First-principles data

## rhombohedral Cu2NbO6Ta [R-3]
MACE-MPA-0 (machine-learned potential) results
remark: without LO-TO splitting
top optical phonon: 771 cm⁻¹

## ScPb2NbO6 [Amm2], +2% biaxial strain in the (001) plane
GGA-PBEsol results
remark: without LO-TO splitting
top optical phonon: 691 cm⁻¹

## SnGe [C2/m], +4.5% biaxial strain in the (010) plane
PET-OMat-S (machine-learned potential) results
remark: without LO-TO splitting
top optical phonon: 147 cm⁻¹

## Zn$_3$CdS$_3$Te [P3m1]
GGA-PBEsol results
remark: without LO-TO splitting
top optical phonon: 333 cm⁻¹

## In$_3$P$_2$As [Imm2]
GFN1-xTB (tight binding) results
remark: without LO-TO splitting
top optical phonon: 340 cm⁻¹

## W$_2$Ta [Fmmm]
MACE-MPA-0 (machine-learned potential) results
remark: without LO-TO splitting
top optical phonon: 184 cm⁻¹

## ZrGeO4 [P-4m2]
PET-OMat-S (machine-learned potential) results
remark: without LO-TO splitting
top optical phonon: 682 cm⁻¹
observed: ZrGeO4 (I41/a): highest zone-centre phonon 802 cm⁻¹ (powder, Raman spectroscopy)

## Al$_2$CoRu [P4/mmm]
r²SCAN results
remark: without LO-TO splitting
top optical phonon: 393 cm⁻¹

## Ti2SiV [P4/mmm]
PET-OMat-S (machine-learned potential) results
remark: without LO-TO splitting
top optical phonon: 343 cm⁻¹

## hexagonal Li3P [P63/mmc], +3% biaxial strain in the (0001) plane, other dimensions held
PBE+D3 results
remark: without LO-TO splitting
top optical phonon: 503 cm⁻¹

## InScN$_2$ [P4/mmm]
PET-MAD-S 1.6 (machine-learned potential) results
remark: without LO-TO splitting
top optical phonon: 518 cm⁻¹

## SiGe [Pmma], -3% biaxial strain in the (010) plane, other dimensions held
GFN1-xTB (tight binding) results
remark: without LO-TO splitting
top optical phonon: 492 cm⁻¹
observed: Si0.5Ge0.5 (diamond-type random alloy, Fd-3m): highest zone-centre phonon 490 cm⁻¹ (film, 300 K, Raman scattering)

## WMoS4 [P-6m2], +1.5% biaxial strain in the (0001) plane
PBE+D3(BJ) results
remark: without LO-TO splitting
top optical phonon: 460 cm⁻¹

## LiNaC$_2$ [Imm2], +3% biaxial strain in the (010) plane, other dimensions held
PET-OMAD-S (machine-learned potential) results
remark: without LO-TO splitting
top optical phonon: 1863 cm⁻¹

## WC-type TaN, +1.2% biaxial strain in the (0001) plane
GGA-PBE results
remark: without LO-TO splitting
top optical phonon: 524 cm⁻¹

## Tl3AsSe2S [Cm], +1.6% uniaxial strain along [001], other dimensions held
GGA-PBE results
remark: without LO-TO splitting
top optical phonon: 324 cm⁻¹